We ran HISS+SOC on BaZnO2 (barium zinc oxide) (Pnma, No. 62) and found that its computed smallest direct gap is 4.661 eV. We ran r²SCAN on the (001) surface of Ba2CaS3 (Immm) (13.0 Å film) and found that its computed smallest direct gap is 2.528 eV. When In2Te5 (indium telluride) (C2/m, No. 12) is calculated with HISS, the computed smallest direct gap is 1.899 eV and the hole mass (harmonic mean over directions) is 0.313 m_e. We ran HISS on the (010) facet of HgZn3STe3 (Amm2, No. 38) (8.5 Å slab) and found that its computed smallest direct gap is 1.369 eV. When B5PAs3Sb (R3m, No. 160) is calculated with HSE06, the computed smallest direct gap is 2.306 eV. We ran HSE06 on the (11-20) facet of BaBePH (P3m1, No. 156) (6.0 Å slab) and found that its computed smallest direct gap is 2.106 eV. We ran HSE06 on the (100) facet of In2GaAs2Sb (I-4m2, No. 119) (6.4 Å slab) and found that its computed smallest direct gap is 0.936 eV. When the (100) surface of Ca2ZnO3 (Immm) (9.7 Å film) is calculated with LDA+U, the computed smallest direct gap is 1.558 eV. We ran r²SCAN on the (100) facet of CdZn2O3 (cadmium zinc oxide) (I-4m2, No. 119) (9.9 Å slab) and found that its computed smallest direct gap is 0.930 eV. We ran HSE06 on HfNiSi (R-3m) and found that its computed smallest direct gap is 0.446 eV and its hole mass (harmonic mean over directions) is 0.893 m_e. Experimentally, bulk SiO2 (P42/mnm) has an optical gap of 8.75 eV (single crystal, 290 K, optical absorption threshold). When the (001) facet of low cristobalite (SiO2) (7.0 Å slab) is calculated with r²SCAN+rVV10, the computed smallest direct gap is 4.209 eV. Measurements on WSSe (alloy, P63/mmc) find an optical gap of 1.77 eV (1 layer, micro-photoluminescence peak). When a two-dimensional crystal of WSSe (Pnnm, No. 58) (1 layer thick) is calculated with HSE06+D3, the computed smallest direct gap is 2.308 eV. When the (100) surface of Al3PAs2 (C2) (17.8 Å film) is calculated with optPBE-vdW, the computed smallest direct gap is 1.099 eV. When the (010) facet of CsRbPdSe2 (cesium rubidium palladium selenide) (Imm2, No. 44) (15.2 Å slab) is calculated with HSE12, the computed smallest direct gap is 2.148 eV. We ran r²SCAN+D3(BJ) on a sheet of Al2Te5 (C2/m) (1 layer) and found that its computed smallest direct gap is 1.729 eV. We ran r²SCAN on the (100) facet of RbICl (P-1, No. 2) (9.1 Å slab) and found that its computed smallest direct gap is 2.206 eV. When CdZn4Se4Te (Imm2, No. 44) is calculated with HSE06, the computed smallest direct gap is 1.621 eV. When the (100) facet of CaHOF (Pmn2_1, No. 31) (5.3 Å slab) is calculated with HLE16, the computed smallest direct gap is 4.979 eV. We ran N12-SX on 2H-CuAlO2 (P6_3/mmc, No. 194) and found that its computed smallest direct gap is 3.652 eV. When a two-dimensional crystal of ordered WS1.5Te0.5 (P2/m, No. 10) (number of layers: 3) is calculated with TASK, the computed smallest direct gap is 1.746 eV. We ran PBEsol+D3 on K5H3F2 (C2/m, No. 12) and found that its computed smallest direct gap is 3.958 eV. We ran HSE06 on In2Ga3AsSb4 (R3m, No. 160) and found that its computed smallest direct gap is 0.210 eV. When a two-dimensional crystal of PbCN2 (Pnma, No. 62) (number of layers: 2) is calculated with r²SCAN+rVV10, the computed smallest direct gap is 2.387 eV. When the (11-20) facet of RbTlI2 (rubidium thallium iodide) (R3m, No. 160) (9.8 Å slab) is calculated with PBEsol, the computed smallest direct gap is 2.894 eV. When a thin (001)-oriented layer of CaMgS2 (calcium magnesium sulfide) (slab thickness of about 8 Å, surface indexed in the ordered cell) is calculated with HISS, the computed smallest direct gap is 4.689 eV. We ran HSE06 on Ag2HgSI2 (Cmc2_1, No. 36) and found that its computed smallest direct gap is 2.371 eV. In experiments on bulk Hf3N4 (I-43d), the band gap is 1.8 eV (at an unstated temperature, by x-ray absorption and emission). We ran HSE06 on the (001) facet of Hf3N4 (hafnium nitride) (C2/m, No. 12) (10.8 Å slab) and found that its computed smallest direct gap is 2.999 eV. We ran PBEsol on the (010) facet of Sc2TiO5 (scandium titanium oxide) (Cmcm, No. 63) (10.2 Å slab) and found that its computed smallest direct gap is 3.205 eV. We ran HISS on the (010) surface of SrHOI (Pnma) (10.5 Å film) and found that its computed smallest direct gap is 4.713 eV. When the (11-20) facet of Na2SrO2 (sodium strontium oxide) (P-3m1, No. 164) (9.4 Å slab) is calculated with HSE06, the computed smallest direct gap is 2.983 eV. We ran r²SCAN+rVV10+SOC on a sheet of LaTlI (P-3m1) (2 layers) and found that its computed smallest direct gap is 0.670 eV. We ran HISS on the (110) facet of ordered MgSe0.5Te0.5 (I-42d, No. 122) (8.8 Å slab) and found that its computed smallest direct gap is 3.839 eV.